Calculated properties

Crystal; Space group; Case; measured; Functional; Remark; Result
HfSi4Ti2V; Pmm2; at 8 GPa; -; GGA-PBEsol; -; mean atomic volume 14.0 Å³/atom
ordered AlP0.5As0.5; R3m; +1.5% uniaxial strain along [0001]; -; GGA-PBEsol; -; computed bandgap energy 1.20 eV
ordered Zr0.5Ti0.5O2; Cmmm; -0.75% uniaxial strain along [001]; -; GGA-PBE; -; mean atomic volume 11.8 Å³/atom
AlGaIn2O6; Cm; -3% uniaxial strain along [010]; -; r²SCAN; -; hole effective mass mh* harmonically averaged over directions 2.485 m_e
AgMg2Sn2; I4_1/amd; -; -; GGA-PBE; -; density of states within about 0.2 eV of the Fermi energy 0.401 states/eV per atom
AsB3NP; Cm; -; -; GFN1-xTB (tight binding); -; compression modulus 207 GPa
CO4Ti; I4_1/amd; -; -; MACE-MPA-0 (machine-learned potential); -; compression modulus 187 GPa
Br2HfP2Zr; -; 2D form, on the lattice of HfZrP2Cl2; -; GGA-PBE; -; computed minimum direct energy gap 1.985 eV
O6PbSrZr2; Pmm2; -1.2% uniaxial strain along [010]; -; HSE06@PBE; doubtful: the step to a band edge, which was taken from another method's bands, may not hold here; computed minimum direct energy gap 4.967 eV
AuMn; C2/m; -1% biaxial strain in the (100) plane; -; GGA-PBEsol; doubtful: a label or description may not fit the structure that was computed; "lattice parameter c 4.629 Å; perpendicular strain ε⊥ along the (100) normal 0.915 %"
GeIr2Pt2Si3; Pm; -; -; r²SCAN; -; mean atomic volume 15.0 Å³/atom
GaTa; Cmmm; -; -; GGA-PBEsol; -; density of states within about 0.4 eV of the Fermi energy 0.434 states/eV per atom
BaO6SrTiZr; F-43m; -2.4% biaxial strain in the (001) plane; -; rigid-ion Morse (force field); -; "energy difference ΔE with respect to the unstrained lattice 15.56 meV/atom; average in-plane stress (σxx + σyy)/2 (tensile > 0) -8.130 GPa"
wurtzite cadmium telluride; -; -; CdTe (zincblende, F-43m): bulk modulus 42 GPa; MACE-MPA-0 (machine-learned potential); -; compression modulus 33 GPa
LiHS (lithium hydrogen sulfide); Ama2; +6.75% shear strain between [001] and [010]; -; GGA-PBEsol; -; "lowest optical-branch frequency at the BZ center (negative for an imaginary mode) -126.5 cm^-1; orientationally averaged electronic relative permittivity εr,∞ 3.291; mean long-wavelength refractive index 1.814"
ordered Ge0.5Si2.5N4; I-4; -1% biaxial strain in the (110) plane; -; r²SCAN; -; "lattice parameter c 6.468 Å; D_calc 3.983 g/cm3; ⟨dNN⟩ 1.737 Å; shortest center-to-vertex distance in the Si coordination polyhedron 1.716 Å; longest Si–neighbour distance in the first coordination sphere 1.755 Å; perpendicular strain ε⊥ along the (110) normal 0.536 %"
AlGaLa2O6; R-3; -; -; GGA-PBE; without LO-TO splitting; maximum zone-center phonon frequency (no LO-TO splitting) 697 cm^-1
ordered Ga0.625Al0.375N; P1; -; -; GGA-PBEsol; -; computed bandgap energy 2.67 eV
CoHf3V4Zr6; P6_3/mmc; -; -; GGA-PBE; -; "a-axis lattice constant 8.774 Å; lattice parameter c 8.100 Å"
Al2MgO6Sn; R32; -; -; HSE06@PBE; -; computed bandgap energy 3.05 eV
zinc-blende ZnS; F-43m; -; band gap 3.67 eV (cubic, 298 K); PBE0@PBE; -; computed bandgap energy 4.16 eV
Co4MgO5; I-4; -; -; GGA-PBE; -; magnetic moment 1.20 μ_B/atom
C11b niobium disilicide; -; +1% biaxial strain in the (001) plane; -; GGA-PBE; -; "density of states within about 0.2 eV of the Fermi energy 0.326 states/eV per atom; ⟨vF⟩ 6.592 10⁵ m/s; energy difference ΔE with respect to the unstrained lattice 2.920 meV/atom; average in-plane stress (σxx + σyy)/2 (tensile > 0) 3.257 GPa"
B2 nickel monoaluminide; Pm-3m; -; -; GGA-PBE; -; "density of states within about 0.2 eV of the Fermi energy 0.410 states/eV per atom; ⟨vF⟩ 7.413 10⁵ m/s"
FeGeNi2; P4/mmm; -1% biaxial strain in the (001) plane; -; GGA-PBEsol; not the ground state; magnetic moment 0.58 μ_B/atom
TiSiO4 (titanium orthosilicate); C2; -; -; RPBE; -; computed bandgap energy 3.90 eV
Ge5Sn; I-4m2; +0.75% uniaxial strain along [001]; -; GGA-PBEsol; -; "a-axis lattice constant 4.110 Å; lattice parameter c 17.66 Å; D_calc 5.365 g/cm3; ⟨dNN⟩ 2.508 Å; shortest center-to-vertex distance in the Sn coordination polyhedron 2.609 Å; longest Sn–neighbour distance in the first coordination sphere 2.609 Å"
Cd4Hg2S5Te; P3m1; -; -; PET-MAD-S 1.6+D3(BJ) (machine-learned potential); -; compression modulus 56 GPa
Pt2Co3AgAl6; P-3m1; -; -; SCAN; -; magnetic moment 0.37 μ_B/atom
ordered AlSb0.8As0.2; I-4; -; -; GGA-PBEsol; -; "D_calc 4.165 g/cm3; ⟨dNN⟩ 2.568 Å; a-axis lattice constant 9.576 Å; lattice parameter c 6.059 Å; average distance from the Sb site to its 4 nearest neighbors 2.661 Å"
CdPbSbCl; P3m1; -; -; LDA; -; computed bandgap energy 0.00 eV
CoTi2; Fm-3m; -; CoTi2 (Fd-3m): volume 12.70 Å³/atom (diffraction); GGA-PBEsol; -; mean atomic volume 15.6 Å³/atom